First-principles data

Compound & Symmetry & Case & expt. & Method & V/N [Å³/atom] \\
\hline
calcium cerium palladium arsenide (CaCePd2As2) & #164 & - & - & r²SCAN & 21 \\
NbPt2 intermetallic & #71 & - & volume 15.60 Å³/atom (diffraction) & HSE & 16 \\
Ge1 Si3 Sn4 & #156 & under an applied pressure of 1 GPa & - & r²SCAN & 27 \\
Cs2 F3 I1 Pd1 & #38 & - & - & HSE & 28 \\
WMnFeZn intermetallic & #216 & - & - & GGA-PBEsol & 12 \\
TaRu3 intermetallic & #25 & - & - & MACE-MPA-0 (machine-learned potential) & 15 \\
C5 Fe1 O5 & #15 & +2.4% (100) biaxial strain & unstrained C5 Fe1 O5 (C2/c): volume 16.01 Å³/atom (diffraction) & rVV10 & 16 \\
C18H10F3NO6S4 & #2 & - & volume 11.74 Å³/atom (300 K, diffraction) & rVV10 & 11 \\
C12H12Br4CuN2 & #2 & +1.6% (100) biaxial strain & unstrained C12H12Br4CuN2 (P-1): volume 12.62 Å³/atom (120 K, diffraction) & r2SCAN+D3(BJ) & 12 \\
bismuth niobium oxide (BiNbO4) & #15 & - & BiNbO4 (P-1): volume 13.55 Å³/atom (diffraction) & GGA-PBEsol & 13 \\
Ti4NbW3Cu4 intermetallic & #25 & - & - & GGA-PBEsol & 14 \\
zirconium tungsten titanium carbide (Zr2WTi2C5) & #160 & - & - & GGA-PBEsol & 11 \\